According to r2SCAN, Mn₂Ni₉Sb [P4/mmm, tetragonal] has a DOS within ~0.4 eV of EF of 0.594 states/eV per atom, a spin polarization P close to the Fermi level of -26.63 % and a highest spin moment of any atom of 3.592 μB.
According to rVV10, the neutral O self-interstitial in WOI₃ [P4₂/mnm, tetragonal] (calculated in a cell of 40 atoms) has a DOS within ~0.4 eV of EF of 0.604 states/eV per atom.
Experimentally, MnCo2Ge (Fm-3m) has an ordered moment of 3.25 μB (for Mn, XMCD). At the r2SCAN+rVV10 level, MnCo₂Ge [I4/mmm, tetragonal] shows a DOS within ~0.4 eV of EF of 0.372 states/eV per atom, a spin polarization P close to the Fermi level of 59.63 % and a highest spin moment of any atom of 3.241 μB.
According to TM, a neutral Pt vacancy (next to 4 Pt and 8 Zn) in RhPt5Zn6 [P2/m] (24-atom cell) has a DOS within ~0.4 eV of EF of 0.281 states/eV per atom.
According to HSEsol, sudovikovite (PtSe₂) has a DOS within ~0.4 eV of EF of 0.162 states/eV per atom.
At the r2SCAN level, a neutral Mg vacancy (site 1 of 2) in Mg₂La [P6₃/mmc, hexagonal] (calculated in a cell of 36 atoms) shows a DOS within ~0.4 eV of EF of 0.966 states/eV per atom.
At the PBEsol level, a neutral C vacancy (next to 2 Ta) in Y₂Ta₂C₃ [P-1, triclinic] (calculated in a cell of 35 atoms) shows a DOS within ~0.4 eV of EF of 0.519 states/eV per atom.
According to HSE06, Hf4TiCrC4 [C2/m] has a DOS within ~0.4 eV of EF of 0.383 states/eV per atom.
At the HSE06 level, Ca₄PdAu₂Ag [R-3m, rhombohedral] shows a DOS within ~0.4 eV of EF of 0.460 states/eV per atom.
According to r2SCAN, Sc₂HfZr₂Co₂ [P1, triclinic] has a DOS within ~0.4 eV of EF of 1.072 states/eV per atom and a Sc₂Zr₃Co₂–Sc₂Hf₃Co₂ mixing energy (C2/m endmembers as reference) of 1.325 meV atom⁻¹.
At the r2SCAN level, Mn substituting for Sc in MgSc2Ir [Fm-3m] (1 in 16) shows a DOS within ~0.4 eV of EF of 0.651 states/eV per atom, a spin polarization P close to the Fermi level of 3.29 %, a total spin moment ms of the cell of 4.176 μB and a highest spin moment of any atom of 4.127 μB.
According to PBEsol, Ni substituting for Pt (next to 8 Co, 2 Nb and 2 Ti) in Ti2NbCo6Pt3 [Pm] (1 in 6) has a DOS within ~0.4 eV of EF of 0.944 states/eV per atom, a spin polarization P close to the Fermi level of -3.06 %, a total spin moment ms of the cell of 1.03 μB and a highest spin moment of any atom of 0.143 μB.